Compound; Symmetry; System; Method; Remark; Result; experiment
Ba5NiPd3Cu; Cmc21; -; r2SCAN meta-GGA; -; theoretical bandgap energy 0.00 eV; -
As4 I1 In1 O6; P6/mmm, no. 191; -; HSE06 hybrid DFT; -; theoretical bandgap energy 3.63 eV; -
WSe₂ with 10^19.85 arsenic dopant atoms per cubic centimetre, synthesized at 600 °C with the anion share set to 0.15; -; -; HSE06 defect energies in mass action; in holes, at the solubility limit; base-10 logarithm of the doping limit per cm³ 17.67; -
lutetium oxide hydroxide; Pmn2₁, no. 31; -; r2SCAN meta-GGA; -; volume 10.9 A^3/atom; -
Gd3 P4 Pd7; C2/m, no. 12; (112) slab; RPBE; -; "adsorption energy of CH₃ calculated with the RPBE functional 0.51 eV; DFT (RPBE) adsorption energy for C* 2.90 eV; RPBE adsorption energy difference ΔE_C − ΔE_CH₃ 2.39 eV"; -
lithium hexafluorogermanate; P-31m, no. 162; -; r²SCAN+rVV10; -; "density 3.91 g cm⁻³; energy above the lowest-energy combination of other phases 12 meV per atom; cohesion energy 4.40 eV per atom"; -
Hg1 Lu2 S4; P-1, no. 2; -; r²SCAN+rVV10; -; theoretical bandgap energy 1.87 eV; -
TiN electrode on 2.1-nm-thick HfO₂ and 0.4-nm-thick SiO₂ with 2 Al and 1 Zr atoms in the capping plane plus 3 oxygen-plane and 4 contact-plane vacancies; -; -; PBEsol interface line-up with HSE06 oxide band edges; -; EWF 5.20 eV; -
Ga3 Pd2; I4/mmm, no. 139; -; a learned potential, on a structure that the potential relaxed and DFT didn't; -; "mean atomic volume of the structure optimised with a machine-learned potential and not with DFT 14.74 A^3/atom; ΔEf with both energy and relaxation from an ML potential instead of DFT -0.543 eV per atom; energy relative to competing phases from a machine-learning potential, on a geometry optimized with the potential but not with DFT 77 meV per atom"; -
Si: silicon with 3 Ag and 1 H added, structure 93b381; -; -; our DFT code (PBEsol); -; energy referenced to the starting point -0.42 eV; -
Rb2SrCl4; C2; -; r2SCAN meta-GGA; -; volume 30.7 A^3/atom; -
P1 Pd1 Pt4 Sn1; P4/mmm, no. 123; (111) slab; r2SCAN meta-GGA; perhaps lowered by a distortion; surface energy γ 1.20 J/m²; -
Ni1 O4 Pd1; P2/c, no. 13; start: r²SCAN; G0W0 from r²SCAN; -; "smallest vertical quasi-particle gap at the G₀W₀ level with an r²SCAN reference 1.86 eV; offset of the smallest direct gap above the band gap in G0W0 starting from r2SCAN 0.11 eV"; -
As2 La1 Mo2; Immm, no. 71; -; r2SCAN meta-GGA; -; ΔEf -0.64 eV per atom; -
F5 Li1 Pb2; C2/m, no. 12; -; HSE06 hybrid DFT; -; theoretical smallest direct gap 5.67 eV; -
calcium-doped Cu₂O with a dopant concentration of 10^15 cm⁻³, grown at 625 °C with anion share 1 and a hydrogen partial pressure of 10^0 bar; -; -; VASP (PBEsol); hydrogen from H2 or its compound with the anion, whichever gives it the lower chemical potential; log10 p (cm^-3) 20.31; -
lithium chloride; P4/nmm, no. 129; -; optB86b-vdW; -; volume 19.0 A^3/atom; LiCl (Fm-3m): volume = 17.00 Å³/atom (diffraction)
PtSeS; P63mc; -; r²SCAN+D4; -; total magnetic moment per atom 0.00 μB/atom; -
In1 N1 O4; Pcca, no. 54; -; r²SCAN+rVV10; -; ΔEf -0.88 eV per atom; -
Gd1 Pb1 Pt1; P-62m, no. 189; -; r2SCAN meta-GGA; the magnetic order is undecided; total magnetic moment per atom 0.00 μB/atom; -
Rb₂SiF₆ doped with tetravalent manganese and held at 3 GPa; -; -; embedded-cluster CASCI(3,5) on r²SCAN orbitals; -; "⁴A_2g → ²E_g excitation energy 1.824 eV; Stokes shift energy of the ⁴T_2 level 0.384 eV; emission energy Eem 1.824 eV"; -
ordered BaCd₀.₈Zn₁.₂O₃; C2/m, no. 12; -; HSE06 hybrid DFT; -; theoretical bandgap energy 2.31 eV; -
SrSi2; P-3m1; -; DFT (PBE); -; "density 3.37 g cm⁻³; cohesion energy 3.94 eV per atom; density of states at the Fermi energy 0.21 per eV per atom"; SrSi2 (phase not stated): density = 3.35 g/cm³ (cubic)
K3W2Co4As6; I-4m2; -; r2SCAN meta-GGA; -; "density 6.32 g cm⁻³; energy above the lowest-energy combination of other phases 56 meV per atom; cohesion energy 3.94 eV per atom; density of states at the Fermi energy 0.37 per eV per atom"; -
Pt5 Sn1; P-62m, no. 189; (10-10) slab; r2SCAN meta-GGA; -; surface energy γ 1.38 J/m²; -
MoC gate on 2.2 nm of HfO₂ over 1 nm of SiO₂ with a capping plane containing 2 Sc and a contact plane containing 3 Ta and 1 Ti; -; -; PBEsol interface line-up with HSE06 oxide band edges; -; EWF 4.05 eV; -
Cs2 F6 K1 Rh1; Fm-3m, no. 225; -; HSE06 hybrid DFT; -; theoretical smallest direct gap 4.69 eV; -
In1 Te3; P-3m1, no. 164; -; rev-vdW-DF2; -; "density 5.79 g cm⁻³; energy above the lowest-energy combination of other phases 94 meV per atom; density of states at the Fermi energy 0.06 per eV per atom"; -
isolated Ga impurity in Y₂O₃ at Δμ(O) = −3 eV; -; -; HSE06 hybrid DFT; -; "relaxation energy of the first added electron 1.69 eV; optical ionisation energy of the first captured electron 2.17 eV; effective correlation energy U_eff -0.781 eV; binding energy E_bind 0.000 eV"; -
Fe5 S12; P-1, no. 2; NSP calculation; r²SCAN+rVV10; -; "density 4.57 g cm⁻³; cohesion energy 4.06 eV per atom; density of states at the Fermi energy 0.19 per eV per atom"; -
CrB-type LaGa; -; -; DFT (PBE); -; "density 6.18 g cm⁻³; energy above the lowest-energy combination of other phases -22 meV per atom; cohesion energy 4.02 eV per atom; density of states at the Fermi energy 0.91 per eV per atom"; -
Na2B4O7; I41cd; -; r2SCAN meta-GGA; -; volume 10.0 A^3/atom; Na2B4O7 (P-1): volume = 10.13 Å³/atom (diffraction)